CaFHO (R3m, No. 160) | r2SCAN meta-GGA | volume per atom 14 Å³/atom
calcium cadmium zinc oxide (CaCdZnO3) (P2_1/m, No. 11) | MVS | effective mass of electrons 0.27 m0
Ta-Ru-Co compound TaRuCo (P6_3/mmc, No. 194) | PET-OMat-S (machine-learned potential) | lowest zone-centre optic mode frequency (negative when imaginary) 82.25 cm⁻¹
TiRh3 (Pm-3m), +3% uniaxial strain along [111], other dimensions held | HSE06 hybrid DFT | DOS within ~0.2 eV of E_F 0.617 states/eV per atom | Fermi velocity averaged over the Fermi surface 5.446 10⁵ m/s | E_strain 18.24 meV/atom | uniaxial stress (tension positive) 13.62 GPa
CN4Nb4W (P-6m2, No. 187) | r2SCAN meta-GGA | lattice parameter along the a axis 2.954 Å | unit-cell edge length c 14.33 Å | mass density 9.556 g/cm³ | mean nearest-neighbour (NN) spacing 2.195 Å
Hg4Se3Te (Cm, No. 8) | Stillinger-Weber (force field) (remark: without LO-TO splitting) | maximum zone-center phonon frequency (no LO-TO splitting) 211 cm⁻¹
scheelite-type O4VY | DFT (PBEsol) | calculated E_g^dir 2.774 eV [measured: O4VY (zircon, I41/amd): band gap 3.8 eV (single crystal, optical absorption and reflectance)]
1T-SiTe2 (P-3m1, No. 164), [11-20] axis strained uniaxially by +1% | HISS+SOC (remark: doubtful) | DOS within ~0.2 eV of E_F 0.263 states/eV per atom
Ti-Cu-In compound TiCu3In4 (P4/mmm, No. 123) | DFT (PBEsol) | B_0 100 GPa
cesium beryllium arsenide (CsBeAs) (P-6m2, No. 187) | PET-MAD-S 1.6 (machine-learned potential) | lowest zone-centre optic mode frequency (negative when imaginary) 70.67 cm⁻¹
cesium rubidium gold phosphide (Cs3RbAu2P2) (Pm, No. 6) | r2SCAN meta-GGA (remark: without LO-TO splitting) | maximum zone-center phonon frequency (no LO-TO splitting) 295 cm⁻¹
Rb2InGaS4 (P2/m) | HSE06 hybrid DFT | calculated E_g^dir 2.675 eV